{"compound": "ordered Cd0.75Zn0.25S0.5Se0.5", "space_group": "Amm2", "method": "HSE06", "theoretical largest E_g near the Fermi energy [eV]": 0.929, "theoretical ε(lowest unoccupied) − ε(highest occupied) [eV]": 0.929}
{"compound": "Sc6GaN7", "space_group": "C2/m", "method": "r2SCAN", "theoretical largest E_g near the Fermi energy [eV]": 0.635, "theoretical ε(lowest unoccupied) − ε(highest occupied) [eV]": 0.635}
{"compound": "ordered Cd0.875Zn0.125S", "space_group": "Imm2", "system": "substitutional Hg impurity at the Cd site (site 3 of 4), sublattice concentration 1/14", "method": "revM06", "theoretical largest E_g near the Fermi energy [eV]": 2.572, "theoretical ε(lowest unoccupied) − ε(highest occupied) [eV]": 2.572}
{"compound": "KBOC", "space_group": "R3m", "system": "neutral missing O atom (site 1 of 3), supercell size: 60 atoms", "method": "r2SCAN", "theoretical largest E_g near the Fermi energy [eV]": 4.356, "theoretical ε(lowest unoccupied) − ε(highest occupied) [eV]": 4.356}
{"compound": "BaYCuTe3", "space_group": "Cmcm", "method": "HSE06", "theoretical largest E_g near the Fermi energy [eV]": 1.233, "theoretical ε(lowest unoccupied) − ε(highest occupied) [eV]": 1.233}
{"compound": "Ba2Mn2As2O", "space_group": "C2/m", "system": "neutral missing O atom, supercell size: 28 atoms", "method": "DD-r2SCANH", "theoretical largest E_g near the Fermi energy [eV]": 1.138, "theoretical ε(lowest unoccupied) − ε(highest occupied) [eV]": 1.138, "total spin moment per cell [μ_B]": 0.000, "maximum atom-resolved spin moment [μ_B]": 4.405}
{"compound": "MgAl2O4", "space_group": "Cmcm", "system": "Na substituting for Al, 1 in 12", "method": "HISS", "theoretical largest E_g near the Fermi energy [eV]": 5.942, "theoretical ε(lowest unoccupied) − ε(highest occupied) [eV]": 1.962, "total spin moment per cell [μ_B]": 2, "maximum atom-resolved spin moment [μ_B]": 0.747}
{"compound": "cubic zinc telluride", "system": "substitutional Cd impurity at the Zn site, 12.5% Cd-doped", "method": "HSE06", "theoretical largest E_g near the Fermi energy [eV]": 1.991, "theoretical ε(lowest unoccupied) − ε(highest occupied) [eV]": 1.991, "experimental value": "undoped ZnTe (cubic, F-43m): band gap 2.26 eV (300 K)"}
{"compound": "H4MnPO5F", "space_group": "P-1", "system": "substitutional Fe impurity at the Mn site, sublattice concentration 1/4", "method": "r2SCANh", "theoretical largest E_g near the Fermi energy [eV]": 2.981, "theoretical ε(lowest unoccupied) − ε(highest occupied) [eV]": 2.981, "total spin moment per cell [μ_B]": 19, "maximum atom-resolved spin moment [μ_B]": 4.619}
{"compound": "SrHfP2O8", "space_group": "C2/m", "system": "neutral missing O atom (site 1 of 3), supercell size: 36 atoms", "method": "DD-RSH-CAM+SOC", "theoretical largest E_g near the Fermi energy [eV]": 7.244, "theoretical ε(lowest unoccupied) − ε(highest occupied) [eV]": 7.244}
{"compound": "Mg2ZnWO6", "space_group": "R3", "method": "N12", "theoretical largest E_g near the Fermi energy [eV]": 3.091, "theoretical ε(lowest unoccupied) − ε(highest occupied) [eV]": 3.091}
{"compound": "Cd7Se5Te2", "space_group": "I-4m2", "method": "r2SCAN+rVV10", "theoretical largest E_g near the Fermi energy [eV]": 0.831, "theoretical ε(lowest unoccupied) − ε(highest occupied) [eV]": 0.831}
{"compound": "Li5GaS4", "space_group": "P21/m", "method": "PBEsol", "theoretical largest E_g near the Fermi energy [eV]": 2.711, "theoretical ε(lowest unoccupied) − ε(highest occupied) [eV]": 2.711}
{"compound": "hexagonal gadolinia", "system": "substitutional F impurity at the O site (6-fold site), sublattice concentration 1/18", "method": "HSE06", "theoretical largest E_g near the Fermi energy [eV]": 4.932, "theoretical ε(lowest unoccupied) − ε(highest occupied) [eV]": 0.000, "experimental value": "undoped Gd2O3 (Ia-3): band gap 5.2 eV"}
{"compound": "tungsten(VI) oxide", "space_group": "P212121", "method": "HSE06", "theoretical largest E_g near the Fermi energy [eV]": 3.019, "theoretical ε(lowest unoccupied) − ε(highest occupied) [eV]": 3.019, "experimental value": "WO3 (monoclinic, P21/c): band gap 2.8 eV"}
{"compound": "ordered In0.25Al0.75As0.125Sb0.875", "space_group": "P3m1", "system": "substitutional Sn impurity at the Sb site (site 6 of 7), sublattice concentration 1/28", "method": "HSE06", "theoretical largest E_g near the Fermi energy [eV]": 0.518, "theoretical ε(lowest unoccupied) − ε(highest occupied) [eV]": 0.000}
{"compound": "MgScZrIr", "space_group": "F-43m", "method": "HISS", "theoretical largest E_g near the Fermi energy [eV]": 0.472, "theoretical ε(lowest unoccupied) − ε(highest occupied) [eV]": 0.472}
{"compound": "MoIn2SbO8", "space_group": "Cmmm", "method": "B3PW91", "remark": "not the ground state", "theoretical largest E_g near the Fermi energy [eV]": 2.271, "theoretical ε(lowest unoccupied) − ε(highest occupied) [eV]": 2.271, "maximum atom-resolved spin moment [μ_B]": 0.872}
{"compound": "nickel(II) orthosilicate spinel", "method": "r2SCAN+rVV10", "theoretical largest E_g near the Fermi energy [eV]": 2.442, "theoretical ε(lowest unoccupied) − ε(highest occupied) [eV]": 2.442}
{"compound": "YAlGeO5", "space_group": "Pbam", "method": "vdW-DF3-opt1", "theoretical largest E_g near the Fermi energy [eV]": 4.106, "theoretical ε(lowest unoccupied) − ε(highest occupied) [eV]": 4.106}
{"compound": "rhombohedral BiAlO3", "method": "HSE06", "theoretical largest E_g near the Fermi energy [eV]": 4.014, "theoretical ε(lowest unoccupied) − ε(highest occupied) [eV]": 4.014}
{"compound": "YScCS", "space_group": "R3m", "system": "substitutional Si impurity at the C site, sublattice concentration 1/13", "method": "mTASK", "theoretical largest E_g near the Fermi energy [eV]": 0.340, "theoretical ε(lowest unoccupied) − ε(highest occupied) [eV]": 0.340}
{"compound": "LaAlTa2O8", "space_group": "Cm", "system": "neutral Al interstitial, supercell size: 24 atoms", "method": "HSE06", "theoretical largest E_g near the Fermi energy [eV]": 2.506, "theoretical ε(lowest unoccupied) − ε(highest occupied) [eV]": 0.788, "total spin moment per cell [μ_B]": 1, "maximum atom-resolved spin moment [μ_B]": 0.278}
{"compound": "CuAu-ordered copper indium sulfide", "space_group": "P-4m2", "system": "substitutional Ni impurity at the In site, sublattice concentration 1/8", "method": "HSE06", "remark": "doubtful: the moment doesn't fit the electron count, so bands are partly filled on this k-mesh", "theoretical largest E_g near the Fermi energy [eV]": 1.125, "theoretical ε(lowest unoccupied) − ε(highest occupied) [eV]": 0.000, "total spin moment per cell [μ_B]": 1.25, "maximum atom-resolved spin moment [μ_B]": 1.440, "experimental value": "undoped CuInS2 (phase not stated): band gap 1.55 eV (77 K)"}
{"compound": "Cd3HgS3Te", "space_group": "Pmm2", "system": "Cl substituting for S (site 2 of 3), 16.7% Cl", "method": "HSE06", "theoretical largest E_g near the Fermi energy [eV]": 0.551, "theoretical ε(lowest unoccupied) − ε(highest occupied) [eV]": 0.000}
{"compound": "2H-gallium(III) phosphide", "system": "substitutional Rh impurity at the Ga site, sublattice concentration 1/18", "method": "r2SCAN", "theoretical largest E_g near the Fermi energy [eV]": 0.778, "theoretical ε(lowest unoccupied) − ε(highest occupied) [eV]": 0.000, "experimental value": "GaP (P63mc): band gap 2.19 eV (nanostructure, film, 10 K, photoluminescence excitation)"}
{"compound": "Te2Se", "system": "neutral missing Te atom (3-fold site) in a sheet, supercell size: 48 atoms", "method": "HSE06", "remark": "doubtful: the cells may differ in a second way, such as a distortion that only some of them made, so their differences needn't come from the stated change", "theoretical largest E_g near the Fermi energy [eV]": 1.313, "theoretical ε(lowest unoccupied) − ε(highest occupied) [eV]": 1.313}
{"compound": "NiSe2O5", "space_group": "C2/c", "method": "r2SCAN", "theoretical largest E_g near the Fermi energy [eV]": 2.815, "theoretical ε(lowest unoccupied) − ε(highest occupied) [eV]": 2.815}
{"compound": "α-arsenic selenide", "system": "substitutional Ga impurity at the As site (site 1 of 2), sublattice concentration 1/16", "method": "CAM-B3LYP", "theoretical largest E_g near the Fermi energy [eV]": 4.831, "theoretical ε(lowest unoccupied) − ε(highest occupied) [eV]": 4.831, "experimental value": "undoped As2Se3 (P21/c): band gap 1.8 eV"}
{"compound": "LiSb3O8", "space_group": "P21/c", "method": "HSE06", "theoretical largest E_g near the Fermi energy [eV]": 3.045, "theoretical ε(lowest unoccupied) − ε(highest occupied) [eV]": 3.045}
{"compound": "ordered Ga0.25Al0.75P0.5As0.5", "space_group": "R3m", "method": "AM05", "theoretical largest E_g near the Fermi energy [eV]": 1.390, "theoretical ε(lowest unoccupied) − ε(highest occupied) [eV]": 1.390}
{"compound": "TaNbO5", "space_group": "P2/m", "method": "evGW0@PBEsol", "theoretical largest E_g near the Fermi energy [eV]": 3.353, "theoretical ε(lowest unoccupied) − ε(highest occupied) [eV]": 3.353}